Simulation summary

At the PET-OMat-S (machine-learned potential) level, RbKCuAs (P21/m) (remark: without LO-TO splitting) shows a highest Γ-point phonon frequency of 261 cm-1.
At the rVV10 level, C2H2N2S2 (Pbca) (remark: without LO-TO splitting) shows a highest Γ-point phonon frequency of 3103 cm-1.
According to SevenNet-l3i5 (machine-learned potential), BaCuPSe4 (I-4) (remark: without LO-TO splitting) has a highest Γ-point phonon frequency of 373 cm-1.
At the LDA level, CClN (P4/nmm) (remark: without LO-TO splitting) shows a highest Γ-point phonon frequency of 2241 cm-1. In the lab, CClN (Pmmn) shows a highest zone-centre phonon of 2210 cm⁻¹ (polycrystal, 78 K, Raman).
According to HSE06+D3, C7H4F2Se (P21/m) (remark: without LO-TO splitting) has a highest Γ-point phonon frequency of 3208 cm-1.
According to PET-OMat-S (machine-learned potential), In4GaAsSb4 (Imm2) (remark: without LO-TO splitting) has a highest Γ-point phonon frequency of 196 cm-1.
According to LDA, CO2 (Pnma) (at p = 3 GPa) (remark: without LO-TO splitting) has a highest Γ-point phonon frequency of 2449 cm-1. In experiments on CO2 (alpha-CO2 (cubic), Pa-3), the highest zone-centre phonon is 2344 cm⁻¹ (film, 65 K, infrared transmission spectroscopy).
At the SevenNet-l3i5 (machine-learned potential) level, Mn6NiAs2 (P-62m) (remark: without LO-TO splitting) shows a highest Γ-point phonon frequency of 356 cm-1.
According to PBEsol, SrLi2SiTe4 (I222) (remark: without LO-TO splitting) has a highest Γ-point phonon frequency of 352 cm-1.
At the PET-OMAD-S+D3(BJ) (machine-learned potential) level, LaH2I (R-3m) (remark: without LO-TO splitting) shows a highest Γ-point phonon frequency of 1001 cm-1.
At the r2SCAN level, LaGa2 (P6/mmm) (-3.6% biaxial strain in the (11-20) plane) (remark: without LO-TO splitting) shows a highest Γ-point phonon frequency of 268 cm-1.
At the CHGNet 0.3.0+D3(BJ) (machine-learned potential) level, GaSbO4 (C2/m) (remark: without LO-TO splitting) shows a highest Γ-point phonon frequency of 831 cm-1.
At the PET-OMat-S (machine-learned potential) level, NaIn4I5 (R-3m) (remark: without LO-TO splitting) shows a highest Γ-point phonon frequency of 132 cm-1.
According to MACE-MPA-0 (machine-learned potential), PbZrPI (R3m) (remark: doubtful: it relaxed to a cell whose proportions differ from the given one's by over 8%; without LO-TO splitting) has a highest Γ-point phonon frequency of 295 cm-1.
At the MACE-MPA-0 (machine-learned potential) level, V2TaMn3 (P4/mmm) (remark: without LO-TO splitting) shows a highest Γ-point phonon frequency of 273 cm-1.
At the PET-OMat-S (machine-learned potential) level, UCu2Si2 (P4/nmm) (remark: without LO-TO splitting) shows a highest Γ-point phonon frequency of 362 cm-1.
At the PET-OMAD-S (machine-learned potential) level, HfBi (P213) (remark: without LO-TO splitting) shows a highest Γ-point phonon frequency of 155 cm-1.
According to rVV10, C6H2F4O2 (P21/c) ((010)-plane biaxial strain: +3%, cell clamped out of plane) (remark: without LO-TO splitting) has a highest Γ-point phonon frequency of 3349 cm-1.
According to PBEsol, V3Fe4Ga (Pmmm) (remark: without LO-TO splitting) has a highest Γ-point phonon frequency of 322 cm-1.
According to SevenNet-0 (machine-learned potential), Mg2ZrSnN4 (P2/m) (remark: without LO-TO splitting) has a highest Γ-point phonon frequency of 580 cm-1.
According to MACE-MPA-0 (machine-learned potential), Co2Ni2GeSi (P4/mmm) (remark: without LO-TO splitting) has a highest Γ-point phonon frequency of 363 cm-1.
According to GFN1-xTB (tight binding), InGaAl5As7 (R3m) (remark: without LO-TO splitting) has a highest Γ-point phonon frequency of 372 cm-1.
At the WC level, YScSb (P4/nmm) (remark: without LO-TO splitting) shows a highest Γ-point phonon frequency of 253 cm-1.
At the GAM level, B6PBi3Sb2 (P3m1) (remark: without LO-TO splitting) shows a highest Γ-point phonon frequency of 751 cm-1.